{"compound": "AlAg₆Mg₂", "space_group": "P4₂/mnm, no. 136", "method": "r²SCAN", "density [g/cm³]": 7.79, "energy above competing phases [meV/atom]": 2, "cohesive energy [eV/atom]": 2.82, "states at Fermi level [per eV per atom]": 0.22}
{"compound": "Ba16Hf3ZrTi12O48", "space_group": "I4mm", "method": "HSEsol", "theoretical band gap [eV]": 3.61}
{"compound": "HfRu3B", "space_group": "Pm-3m", "system": "(100) surface", "method": "r²SCAN", "surface energy [J/m2]": 2.80}
{"compound": "barium orthothiosilicate (Ba₂SiS₄)", "space_group": "Pnma, no. 62", "system": "(001) face", "method": "r²SCAN+rVV10", "surface energy [J/m2]": 0.39}
{"compound": "Cr12P7", "space_group": "P-6", "system": "no spin", "method": "r²SCAN+rVV10", "density [g/cm³]": 6.43, "cohesive energy [eV/atom]": 3.94, "states at Fermi level [per eV per atom]": 0.895}
{"compound": "SnCu₈", "space_group": "I4/mmm, no. 139", "method": "r²SCAN+rVV10", "formation energy [eV/atom]": 0.03}
{"compound": "Ga₃Co₄Ti", "space_group": "Im3̄m, no. 229", "method": "r²SCAN", "shear modulus [GPa]": 93, "Young's modulus [GPa]": 237}
{"compound": "PtCuCsSe₅", "space_group": "P2₁/m, no. 11", "method": "the study of doping limits (r²SCAN+rVV10, against HSE06's band edges)", "p-type doping limit above the valence-band top [eV]": 0.87, "n-type doping limit below the conduction-band bottom [eV]": 0.95}
{"compound": "Hf₂CuNaSe₅", "space_group": "Cmcm, no. 63", "method": "r²SCAN+rVV10", "density [g/cm³]": 6.74, "energy above competing phases [meV/atom]": -4, "cohesive energy [eV/atom]": 4.91}
{"compound": "TaW4Mo4", "space_group": "I4/mmm", "method": "r²SCAN", "formation energy [eV/atom]": -0.07}
{"compound": "InCuSr₂O₃S", "space_group": "P4/nmm, no. 129", "method": "r²SCAN", "theoretical band gap [eV]": 1.20, "experiment": "band gap = 2.29 eV (powder, diffuse reflectance)"}
{"compound": "YRe2", "space_group": "P63/mmc", "method": "r²SCAN+rVV10", "formation energy [eV/atom]": -0.21, "experiment": "formation enthalpy = -32.45 kcal/mol (298 K)"}
{"compound": "NiAs-type IrSb(213̄0)", "method": "PBEsol", "surface energy [J/m2]": 1.22}
{"compound": "arsenopyrite-type FeSbS", "method": "G₀W₀@r²SCAN (with r²SCAN's spin-orbit coupling added)", "theoretical least direct gap by G0W0 with spin-orbit coupling [eV]": 0.99, "theoretical excess of the least direct gap over the band gap by G0W0 with spin-orbit coupling [eV]": 0.07}
{"compound": "ruthenium diselenide (RuSe₂)", "space_group": "Pa3̄, no. 205", "system": "(100) face", "method": "HSE06, as a correction to r²SCAN+rVV10", "ionisation energy by HSE06 [eV]": 5.84, "electron affinity by HSE06 [eV]": 4.61}
{"compound": "Ti₂CrO₆", "space_group": "P3̄1m, no. 162", "method": "r²SCAN+U+rVV10", "bulk modulus [GPa]": 222}
{"compound": "SnGa₂MgN₄", "space_group": "Pmn2₁, no. 31", "method": "r²SCAN, under hydrostatic pressure", "bulk modulus under hydrostatic pressure [GPa]": 162}
{"compound": "CdRbGe", "space_group": "P2₁/c, no. 14", "method": "r²SCAN", "density [g/cm³]": 4.94, "energy above competing phases [meV/atom]": 127, "cohesive energy [eV/atom]": 1.98, "states at Fermi level [per eV per atom]": 0.06}
{"compound": "double perovskite NbAlCa₂O₆", "method": "r²SCAN", "formation energy [eV/atom]": -3.30}
{"compound": "V₅NbC₃", "space_group": "C2/m, no. 12", "method": "r²SCAN+rVV10", "volume [Å³/atom]": 11.6}
{"compound": "YLiSiO₄", "space_group": "Pnma, no. 62", "method": "PBEsol, at the ground state's structure", "estimated depth of Ce³⁺'s 5d level below the conduction band [eV]": 0.45}
{"compound": "ErSeI", "space_group": "Pmmn", "method": "r²SCAN+D4", "volume [Å³/atom]": 35.1}
{"compound": "InBa₂SbTe₅", "space_group": "Pnma, no. 62", "method": "r²SCANh", "volume [Å³/atom]": 37.0, "experiment": "volume = 35.34 Å³/atom (153 K, diffraction)"}
{"compound": "Cd₃Te₂S", "space_group": "P3m1, no. 156", "system": "Bi-on-Cd substitution", "method": "a hydrogen-like model (on r²SCAN+rVV10's band mass)", "remark": "a hydrogen-like estimate", "defect's donor level, below the conduction-band bottom [eV]": 0.02, "defect's deepest level, from the nearer band edge [eV]": 0.02}
{"compound": "C₆H₆O₈N₄F₄", "space_group": "P2₁/c, no. 14", "method": "HSE06", "theoretical least direct gap [eV]": 5.88}
{"compound": "CdCu₂GeSeS₃(110)", "space_group": "Pmn2₁, no. 31", "method": "r²SCAN", "surface energy [J/m2]": 0.32}
{"compound": "calcium ferrite-type strontium indium oxide", "method": "the study of doping limits (r²SCAN, against HSE06's band edges)", "p-type doping limit above the valence-band top [eV]": 0.86, "n-type doping limit below the conduction-band bottom [eV]": -0.51}
{"compound": "HgAg₂GeSe₃S(010)", "space_group": "Pmn2₁, no. 31", "method": "r²SCAN+rVV10", "ionization energy [eV]": 5.38}
{"compound": "Ga₂Co₃MnV₂", "space_group": "Pn3̄m, no. 224", "method": "r²SCAN", "net magnetic moment [μB/atom]": 0.25}
{"compound": "Sn₄MnSe₅", "space_group": "I4, no. 79", "method": "HSE06", "theoretical band gap [eV]": 0.84}
{"compound": "WMnMg₂O₆", "space_group": "R3, no. 146", "method": "r²SCAN+U", "bulk modulus [GPa]": 148}
{"compound": "cubic Laves phase erbium dialuminide", "method": "r²SCAN", "volume [Å³/atom]": 19.6}